According to r2SCAN, Ba6Rh2Ag (C2/m, No. 12) has a formation energy of -0.2 eV/atom.
At the r2SCANh level, ZnAl2GeN4 (Pmn21, No. 31) shows a formation energy of -1.0 eV/atom.
At the r2SCAN level, NaCaBi2 (P4/mmm, No. 123) shows a formation energy of -0.7 eV/atom.
According to r2SCAN, Fe3Co5 (P4/mmm, No. 123) has a formation energy of -0.1 eV/atom.
According to HSE06, Na2HgSnS4 (I-4, No. 82) has a formation energy of -0.8 eV/atom.
At the r2SCAN level, ZnSc4N3 (P63/mmc, No. 194) shows a formation energy of -1.7 eV/atom.
At the r2SCAN+rVV10 level, NaNb2Te4 (P3m1, No. 156) shows a formation energy of -0.6 eV/atom.
At the r2SCAN level, KCO2N5 (P21/c, No. 14) shows a formation energy of -0.1 eV/atom.
At the r2SCAN level, La3Pt4In7 (C2/m, No. 12) shows a formation energy of -0.9 eV/atom.
At the r2SCAN level, V3W5 (P4/mmm) shows a formation energy of -0.1 eV/atom.
According to r2SCAN, CuZnGaSe3 (Cm, No. 8) has a formation energy of -0.7 eV/atom.
According to r2SCAN+rVV10, CuN3 (I41/amd, No. 141) has a formation energy of 0.6 eV/atom. In experiments on it, the formation enthalpy is 281 kJ/mol, or 0.728 eV per atom.
At the r2SCAN+D4 level, ZrGeTe4 (Cmc21, No. 36) shows a formation energy of -0.6 eV/atom.
According to PBEsol, Zr3SnO8 (P-43m, No. 215) has a formation energy of -3.0 eV/atom.
At the r2SCAN level, MgAlON (Pca21, No. 29) shows a formation energy of -2.2 eV/atom.
At the r2SCAN level, MnSn4 (I4/mmm) shows a formation energy of 0.0 eV/atom.
According to r2SCAN, CeRhAl4Si2 (P4/mmm, No. 123) has a formation energy of -0.7 eV/atom.
According to r2SCAN, Ba7Au5 (C2/m, No. 12) has a formation energy of -0.7 eV/atom.
At the r2SCAN level, GaGeO3 (P-31m, No. 162) shows a formation energy of -1.8 eV/atom.
At the r2SCAN level, MnFe5Al6 (Cmmm) shows a formation energy of -0.3 eV/atom.
According to r2SCAN, Ca2MgBi2 (Cmc21, No. 36) has a formation energy of -0.9 eV/atom.
According to rev-vdW-DF2, AsTe2 (C2/m, No. 12) has a formation energy of 0.0 eV/atom.
At the r2SCAN level, Zr3SiC (Cmcm, No. 63) shows a formation energy of -0.9 eV/atom.
According to r2SCAN+U, K2Ni3Ge5O14 (P-1, No. 2) has a formation energy of -1.8 eV/atom.